DFT results

According to r2SCAN, Ba2Au4Zn3Ga in P-4m2 has a lattice parameter a of 4.742 Å, a cell length c of 10.11 Å, a D_calc of 9.699 g/cm³, a mean NN distance of 2.808 Å, a min. Ba–1NN distance of 3.431 Å and a distance from Ba to its farthest first-shell neighbor of 3.770 Å. At the rev-vdW-DF2 level, GeAsSe in Pnna ((001)-plane biaxial strain: +1.5%) shows a cell volume per atom of 26 Å³/atom. In experiments on unstrained GeAsSe (Pnna), the volume is 24.94 Å³/atom (diffraction). According to TASK, Cd3MnTe4 in R3m (spins alternating (0001) planes) has a largest local magnetic moment (spin contribution) of 4.565 Bohr magnetons. According to r2SCAN+D3(BJ), C4H6O in C2/c has a unit-cell parameter b of 8.923 Å, a D_calc of 1.274 g/cm³, a mean NN distance of 1.111 Å and a conventional-cell β of 93.67 °. Experiment gives it a = 15.502, b = 9.066, c = 8.653 Å (single crystal, 200 K, single-crystal X-ray diffraction, on the paper's own axes). At the r2SCAN level, Pb2CuWO6 in Fm-3m (with the lattice vectors of Pb2MnWO6) shows a theoretical electronic band gap of 0.0 eV. According to MACE-MPA-0 (machine-learned potential), Ti7InN2 in Fm-3m has a longitudinal sound velocity v_l (polycrystalline) of 6.458 km s⁻¹, a transverse elastic wave velocity in the polycrystal of 3.607 km s⁻¹ and a θ_D from the mean sound velocity of 488.6 K. According to LDA, NbZrN2 in P-6m2 (with the lattice vectors of HfZrN2) has an electronic DOS in a window of about ±0.2 eV centered on the Fermi energy of 0.502 states/eV per atom. At the r2SCAN level, V3InN in Pm-3m shows a ΔE_f of -0.5 eV/atom. At the rev-vdW-DF2 level, eriochalcite (H4CuO2Cl2) shows a net spin moment of 0.1 μB/atom. At the r2SCAN level, VNi2Ga in P21/m shows an electronic DOS in a window of about ±0.2 eV centered on the Fermi energy of 0.696 states/eV per atom. According to PET-MAD-S 1.6 (machine-learned potential), TlSbF6 in R-3 has a ΔE_f of -2.5 eV/atom. According to rev-vdW-DF2, Cu3Mo13 in Amm2 (+2.25% shear strain between [100] and [001]) has an electronic DOS in a window of about ±0.4 eV centered on the Fermi energy of 0.827 states/eV per atom. According to optB86b-vdW, HfSnSi4CGe5 in R3 has an electronic DOS in a window of about ±0.4 eV centered on the Fermi energy of 0.449 states/eV per atom. At the HSE06 level, Ga3BN3P in Cm (at p = 9 GPa) (remark: doubtful) shows a theoretical electronic band gap of 0.5 eV. At the EAM (force field) level, TaPd in P4/nmm (+3% biaxial strain in the (001) plane) shows a cell volume per atom of 17 Å³/atom. According to HSE06, TiAg5 in Cmmm (with the lattice vectors of MnAg5) has a theoretical electronic band gap of 0.0 eV. At the PBEsol level, Mg2PdCu3 in R-3m shows a ΔE_f of -0.3 eV/atom. At the PBEsol level, SrH2F4 in Fddd shows a direction-averaged optical dielectric constant of 2.022 and a zero-frequency electronic refractive index (directional average) of 1.422. At the r2SCAN level, LuCdSn2 in P4/nmm shows a ΔE_f of -0.4 eV/atom. According to PET-OMAD-S+D3(BJ) (machine-learned potential), C4H10Se in P21 (remark: without LO-TO splitting) has a highest Γ-point phonon frequency of 3023 cm-1. According to LDA, MgZn4S2Se3 in R3m (remark: doubtful: it includes the strain energy of another functional's geometry) has a ΔE_f of -0.8 eV/atom. According to PBEsol, cubic BN has an electron effective mass of 0.38 m₀. According to SevenNet-l3i5 (machine-learned potential), PbNb6O16 in Amm2 has a ΔE_f of -2.4 eV/atom. At the PBEsol+DMFT level, LiMgLa2Ru2Si4 in C222 (-1.5% biaxial strain in the (001) plane) shows a maximum PM-phase persistent d-shell moment of 0.164 Bohr magnetons, a largest equal-time local magnetic moment of any d shell of 1.470 Bohr magnetons and a quasiparticle mass enhancement of 1.105. At the r2SCAN level, CrMoSi2C4 in P3m1 (with the lattice vectors of NbMoSi2C4) shows a net spin moment of 0.2 μB/atom. At the r2SCAN+rVV10 level, In4N2PSb in Cm shows a d_avg (In site to first-shell neighbours) of 2.282 Å. According to r2SCAN, Mg3Y2Lu2Co2 in P2/m has an electronic DOS in a window of about ±0.4 eV centered on the Fermi energy of 0.812 states/eV per atom. According to PET-OMat-S (machine-learned potential), Ta3AgAu2Zn6 in Cmmm has a cell volume per atom of 16 Å³/atom. At the WC level, AgGaTe2 in Amm2 shows an electronic DOS in a window of about ±0.4 eV centered on the Fermi energy of 0.282 states/eV per atom. At the LDA level, HfFe4Al8 in I4/mmm (at p = 7.5 GPa) shows a net spin moment of 0.3 μB/atom. At the HSE06 level, K2NaYCl6 in R-3 ((0001)-plane biaxial strain: +1.5%) shows a cell volume per atom of 30 Å³/atom. According to HSE06, MgAgAlSe3 in Cm (Cm-type order, 71% pairs of dissimilar atoms) has a theoretical electronic band gap of 1.8 eV.